Computed values

Within PBEsol, Al2Ga2InAs5 (I-4m2, tetragonal) is found to have a frequency of the lowest Γ-point optical mode (negative values denote imaginary frequencies) of 49.13 1/cm.
Within revPBE+D3(BJ), BiSbSeTe2 (R3m, rhombohedral) is found to have a formation energy from the elements of -0.25 eV per atom.
Within WC, GaInSbAs (P3m1, trigonal) is found to have a theoretical energy of the lowest unoccupied state relative to the highest occupied state of 0.000 eV.
Within BLYP, a gallium dopant on an aluminum site (next to 4 Ag and 8 Al) in Al3Ag (Cmmm, orthorhombic) (sublattice concentration 1/24) (remark: doubtful: it includes the strain energy of another functional's geometry) is found to have a substitution energy of 0.32 eV.
Within HSE06@PBE, the (10-10) surface of wurtzite carborundum (d_slab = 13.4 Å, hydrogen termination) is found to have an E_vac − E_VBM of 5.50 eV.
Within r2SCAN, ZnMgSe2 (R3m, rhombohedral) is found to have a theoretical energy gap of 2.41 eV.
Within PET-OMat-S (machine-learned potential), the (11-20) surface of TaGe2Sb (R3m, rhombohedral) (7.3 Å thick) is found to have a surface energy per unit area of 0.60 J/m2.
Within LDA, a sheet of HfSe2 (P63/mmc) (4 layers) (remark: doubtful: the gap is so narrow that the bands may be crossed or inverted) is found to have a theoretical direct band gap of 0.771 eV. As measured, bulk HfSe2 (1T, P-3m1) has a smallest direct gap of 2.02 eV (reflectivity).
Within PET-OMat-S (machine-learned potential), Hf substituting for Ta in Li2TaNbS6 (Pmc21) (1 in 4) is found to have a substitution energy of -0.64 eV.
Within LDA, the (11-20) surface of AlInP2 (R3m, rhombohedral) (8.0 Å thick) is found to have a conduction band minimum below the vacuum level of 4.39 eV.
The (111) surface of AuCu3-type In3Y (5.3 Å thick) was studied in r²SCAN+rVV10 (remark: doubtful), where its density of states within about 0.2 eV of the Fermi energy equals 0.657 states/eV per atom.
The (100) surface of ZrO2 (P42/nmc) (7.2 Å film) was studied in SevenNet-0 (machine-learned potential), where its surface energy per unit area equals 0.91 J/m2. When ZrO2 (tetragonal, P42/nmc) is measured, the mean surface energy is 0.9 J/m² (powder, nanostructure, surface enthalpy, nanocrystalline, area from XRD crystallite size, oxide melt solution calorimetry).
A nanosheet of PtSnSe4 (C2/m, monoclinic) (1-layer) was studied in PBE, where its E_vac − E_VBM equals 5.39 eV.
Within rev-vdW-DF2, the (001) surface of Al2Ga (Immm, orthorhombic) (17.4 Å thick) is found to have a density of states within about 0.2 eV of the Fermi energy of 0.465 states/eV per atom.
The (11-20) surface of AlInCdO4 (R3m, rhombohedral) (5.0 Å thick) was studied in PBEsol+D3(BJ) (remark: doubtful: it includes the strain energy of another functional's geometry), where its surface energy per unit area equals 1.53 J/m2.
The (0001) surface of SnInAu (R-3m, rhombohedral) (7.6 Å thick) was studied in PBE+D3(BJ), where its electron work function equals 4.17 eV.
A sheet of Cd2SbPO6 was studied in PBEsol, where its average nearest-neighbor distance ⟨d_NN⟩ equals 1.856 Å, its vertical distance between the top and bottom atoms equals 2.906 Å, its cell parameter a equals 5.436 Å and its average distance from P to its 3 nearest neighbors equals 1.561 Å.
Within HSE06@PBE, the (11-20) surface of MgCdTe2 (P3m1, trigonal) (6.9 Å thick) is found to have a theoretical direct band gap of 2.925 eV.
The (100) surface of ThOSe (thorium oxide selenide) (P4/nmm, tetragonal) (10.0 Å thick) was studied in r2SCAN, where its conduction band minimum below the vacuum level equals 2.67 eV.
The (111) surface of Mg2Pb (dimagnesium plumbide) (Fm-3m, cubic) (15.9 Å thick) was studied in PBE, where its surface energy per unit area equals 0.38 J/m2.
lonsdaleite (carbon) was studied in MACE-MPA-0+D3(BJ) (machine-learned potential), where its volume per atom equals 5.7 Å³/atom. In the lab, C (P63/mmc) shows a volume of 5.66 Å³/atom (diffraction).
LiMg2Ga (Fm-3m) was studied in LDA, where its density of states within about 0.2 eV of the Fermi energy equals 0.258 states/eV per atom and its mean magnitude of the group velocity on the Fermi surface equals 6.715 10⁵ m/s.
Within PBE0@PBE, the (10-10) surface of Mg4PBr5 (P-62m, hexagonal) (6.8 Å thick) is found to have a theoretical energy gap of 4.17 eV.
A neutral ruthenium antisite on the lanthanum site in C15 Ru2La (Fd-3m, cubic) (Ru-rich limit, 24-atom supercell) was studied in revPBE (remark: doubtful: it includes the strain energy of another functional's geometry), where its defect formation enthalpy ΔH_f equals 1.65 eV.